At the DFT (PBEsol) level, CuAl (R-3m, rhombohedral) (remark: without LO-TO splitting) shows a highest phonon wavenumber at q = 0 (without LO–TO splitting) of 344 cm⁻¹.
At the DFT (PBEsol) level, Ag3Sn (Pm-3m) shows a V/N of 18.2 Å³ per atom. As measured, Ag3Sn (Pmmn) has a volume of 18.49 Å³/atom (diffraction).
At the PBEsol+D3 level, GaN ((0001) biaxial strain, ε = -1.5%) shows a strain-induced change in total energy of 7.805 meV per atom and an average in-plane stress (σ_xx + σ_yy)/2 (tensile > 0) of -6.846 GPa.
At the DFT (PBEsol) level, phi-AgIn2 (I4/mcm) shows a phonon resistivity ρ_ph perpendicular to c at room temperature of 9.646 uOhm cm, a phonon contribution to the c-axis resistivity at room temperature of 10.94 uOhm cm, an electron-phonon mass enhancement parameter λ of 0.613 and a conduction-electron mean free path at room temperature of 9.868 nm.
According to DFT (PBEsol), rock-salt SrTe (Fm-3m, cubic) has a V/N of 36.1 Å³ per atom.
At the DFT (PBE) level, hexagonal diamond Si (P63/mmc) (+3% biaxial strain in the (10-10) plane) shows a strain-induced change in total energy of 22.55 meV per atom and an average in-plane stress (σ_xx + σ_yy)/2 (tensile > 0) of 5.617 GPa.
At the PET-MAD-S 1.6 (machine-learned potential) level, CaCuSb (P63/mmc, hexagonal) shows a V/N of 23.4 Å³ per atom. In experiments on CaCuSb (P63/mmc), the volume is 23.29 Å³/atom (diffraction).
According to mBJ, wurtzite AlN (P63mc) (at 6 GPa) has an electron band mass of 0.35 m_0.
According to r2SCAN meta-GGA, TaNbC (P3m1, trigonal) has a density of states within about 0.2 eV of the Fermi energy of 0.244 states/eV per atom, a Fermi-surface average of v_F of 4.094 10⁵ m/s, a modulus of rigidity (Hill average) of 131.4 GPa, an E_Hill of 336.0 GPa, an elastic stiffness constant C11 of 461.2 GPa and an elastic stiffness constant C12 of 161.0 GPa.
At the DFT (PBEsol) level, gamma-TiCu (P4/nmm, tetragonal) ((110) biaxial strain, ε = -1.2%) shows a V/N of 13.6 Å³ per atom. In the lab, unstrained TiCu (P4/nmm) shows a volume of 14.22 Å³/atom (diffraction).
According to GFN1-xTB (tight binding), GeSiC2 (R3m, rhombohedral) ((0001) biaxial strain, ε = +1%) has a calculated band-gap energy of 0.81 eV.
At the r2SCAN meta-GGA level, Ag (Fm-3m) (at 5 GPa) shows a density of states within about 0.2 eV of the Fermi energy of 0.249 states/eV per atom, a Fermi-surface average of v_F of 14.97 10⁵ m/s, a direction-averaged ω_p of 9.519 eV and an orientation-averaged ρλ product of 8.274 10⁻¹⁶ Ω m². Experimentally, Ag (Fm-3m) at ambient pressure has a plasma energy of 9.1 eV (Drude model parameter).
At the PW91 level, cubic KZnF3 (at 6 GPa) shows a V/N of 12.9 Å³ per atom. Experiment gives KZnF3 (Pm-3m) at ambient pressure a volume of 13.29 Å³/atom (diffraction).
According to DFT-LDA, LiIrAl2 (Fm-3m) has a lowest zone-center optical phonon frequency (negative if imaginary) of 212.6 cm⁻¹.
According to r2SCAN meta-GGA, Li2CN2 (I4/mmm, tetragonal) (-1% uniaxial deformation along [001]) has a directionally averaged hole effective mass (harmonic mean) of 1.122 m_0, a strain-induced change in total energy of 0.329 meV per atom and a longitudinal stress in uniaxial tension (+) or compression (−) of -1.047 GPa.
According to rev-vdW-DF2, Al2GaN3 (I4/mmm) has a calculated band-gap energy of 2.26 eV. Experiment gives Al2GaN3 (alloy, P63mc) a band gap of 4.87 eV (film, optical transmittance and reflectance).